Simulation summary

We ran r²SCAN on mercury indium tantalum oxide (Hg₂InTaO₆) (R3̄) and found that its mean atomic volume is 12.8 Å³ per atom. When copper zinc scandium sulfide (CuZn₂ScS₄) (R3m) is calculated with r²SCAN, the mean atomic volume is 19.3 Å³ per atom. When the Ta-Pt-Al compound TaPtAl (F4̄3m) is calculated with r²SCAN, the mean atomic volume is 18.3 Å³ per atom. When CdSe2O5 (C2/c) is calculated with r²SCAN, the mean atomic volume is 15.2 Å³ per atom. Experiment gives it a volume of 14.89 Å³/atom (298 K, diffraction). When Ba3Mo4Rh2P6 (I4/mmm) is calculated with PBE, the mean atomic volume is 20.7 Å³ per atom. When YLuO₂S (P3m1) is calculated with r²SCAN, the mean atomic volume is 15.9 Å³ per atom. When RhPt2Zn (P2/m) is calculated with r²SCAN, the mean atomic volume is 14.4 Å³ per atom. When lanthanum rhodium silicide (La₂RhSi) (Amm2) is calculated with r²SCAN, the mean atomic volume is 25.1 Å³ per atom. When lanthanum silicide (La₃Si₂) (P4/mbm) is calculated with PBE, the mean atomic volume is 28.0 Å³ per atom. When TlCu4Se3 (Pnnm) is calculated with r²SCAN, the mean atomic volume is 19.6 Å³ per atom. When AlCsPo₂ (I4/mcm) is calculated with r2SCAN+rVV10, the mean atomic volume is 38.9 Å³ per atom. We ran r²SCAN on HgMoO4 (C2/c) and found that its mean atomic volume is 13.8 Å³ per atom. Experiment gives it a volume of 13.58 Å³/atom (diffraction). When the Ti-Co-Ni compound TiCo₂Ni (P4/mmm) is calculated with r²SCAN, the mean atomic volume is 11.6 Å³ per atom. When yttrium rhodium telluride (YRhTe) (F4̄3m) is calculated with r2SCAN+rVV10, the mean atomic volume is 22.6 Å³ per atom. We ran PBE on MgCu2-type Al₂Sr (Fd3̄m) and found that its mean atomic volume is 23.7 Å³ per atom. We ran r²SCAN on LaScAu (Pnma) and found that its mean atomic volume is 26.1 Å³ per atom.